Calculated properties

MgIrRhAl (space group F-43m), (110) surface, 8.5 Å film; PET-OMat-S (machine-learned potential); surface energy per unit area: 1.82 J/m^2
Cu3AsTe4 (space group Pmn21); BEEF-vdW; density of states N(E) averaged over approximately E_F ± 0.4 eV: 0.444 states/eV per atom
BaSi2 (space group R-3m), Ga substituting for Si (site 2 of 2), 1 in 16; TASK; density of states N(E) averaged over approximately E_F ± 0.4 eV: 0.256 states/eV per atom
CoC4N2H8O4 (space group C2/m), sheet, 2 layers; rVV10 (remark: doubtful: two programs disagree under rVV10); calculated E_g: 0.41 eV
(110)-oriented AuSb surface (space group Fm-3m, #225), 6.0 Å thick; BEEF-vdW; surface energy per unit area: 0.52 J/m^2
(010)-oriented ordered YSc₀.₅Ga₀.₅N₂ surface (space group C2/m, #12), 6.5 Å thick; r²SCAN; mean nearest-neighbor separation: 2.028 Å; z_max − z_min of the slab's atomic positions: 5.540 Å; minimum interatomic distance: 1.781 Å
(10-11)-oriented Mg₂YAs₂ surface (space group P-3m1, #164), 13.1 Å thick; HSE; calculated E_g: 0.00 eV
Mg9Si5 (space group P63/m), Pt substituting for Si (site 3 of 3), 1 in 10; TM; density of states N(E) averaged over approximately E_F ± 0.4 eV: 0.250 states/eV per atom
K₃Ta₂NbO₉ (space group Cmmm, #65), vanadium atom occupying a niobium lattice site, 1 out of 4; HSE; calculated largest spacing between adjacent energy levels near the Fermi level: 2.685 eV; calculated E_LUMO − E_HOMO: 2.685 eV
Cs₄PtO₄ (space group I4/m, #87), nitrogen atom occupying an oxygen lattice site, 1 out of 16; GGA-PBEsol; energy of substitution: 3.38 eV
Li₂PbMnCl₆ (space group R-3, #148); HISS; harmonic average of the effective mass of holes over crystal directions: 0.796 m_e; Hill-averaged shear modulus G_H: 13.13 GPa; Hill Young's modulus E_H: 34.38 GPa; single-crystal elastic constant C11: 48.41 GPa; single-crystal elastic constant C12: 18.17 GPa; single-crystal elastic constant C13: 21.38 GPa
(100)-oriented In₃PAs₂ surface (space group I-4m2, #119), 6.4 Å thick; HSE; calculated E_g: 1.09 eV [experimental value: bulk In3PAs2 (alloy, F-43m): band gap 0.7 eV (0 K, transmission edge and photoluminescence)]
TiS2 (space group I41/amd), Au substituting for Ti, 1 in 8; HSE (remark: doubtful: it includes the strain energy of another functional's geometry); energy of substitution: 5.99 eV
ordered Hg₀.₅Zn₀.₅Se (space group Cm, #8); Stillinger-Weber (force field); volume: 25.3 Å^3/atom
β-ZrSi (space group Cmcm, #63), germanium atom occupying a silicon lattice site, 1 out of 12; optB88-vdW; density of states N(E) averaged over approximately E_F ± 0.4 eV: 0.352 states/eV per atom
TiRhCu4 (space group F-43m), neutral Rh vacancy, 24-atom cell; r²SCAN; density of states N(E) averaged over approximately E_F ± 0.4 eV: 0.584 states/eV per atom